Calculated properties

PbSiP<sub>2</sub> [P3m1]; PET-MAD-S 1.6 (machine-learned potential); volume 27.7 Å³ per atom
YInAlSb<sub>3</sub> [I4mm]; GGA-PBEsol; volume 26.6 Å³ per atom
RhCo4 [R-3m]; GGA-PBEsol; volume 11.3 Å³ per atom
ordered Ge<sub>0.2</sub>Si<sub>0.8</sub>C [R3m]; PET-OMat-S (machine-learned potential); volume 10.8 Å³ per atom
TiRu<sub>3</sub>O<sub>8</sub> [Immm], +1.6% (001) biaxial strain; GGA-PBE; volume 11.0 Å³ per atom
ordered PdGe<sub>0.5</sub>Si<sub>0.5</sub> [Pmn2<sub>1</sub>], ε_[001] = -0.75%, uniaxial; GGA-PBE; volume 15.8 Å³ per atom
spinel tin(IV) nitride [Fd-3m]; DFT-LDA; volume 12.8 Å³ per atom
ScIn<sub>2</sub>AlO<sub>6</sub> [R3], ε_[0001] = +1%, uniaxial; GGA-PBE; volume 11.8 Å³ per atom
SnGeSi<sub>12</sub> [R3m], -1.5% (0001) biaxial strain; GFN1-xTB (tight binding); volume 22.3 Å³ per atom
GeHf<sub>2</sub>O<sub>6</sub> [C222], +1% (100) biaxial strain; PET-OMat-S (machine-learned potential); volume 22.3 Å³ per atom
ZrN (zirconium mononitride) [P6<sub>3</sub>/mmc]; r2SCAN meta-GGA; volume 12.1 Å³ per atom; vs measured: ZrN (Fm-3m): volume = 11.99 Å³/atom (diffraction)
L10 iron platinum [P4/mmm], -0.5% (001) biaxial strain; r2SCAN meta-GGA; volume 13.9 Å³ per atom; vs measured: unstrained FePt (P4/mmm): volume = 13.80 Å³/atom (diffraction)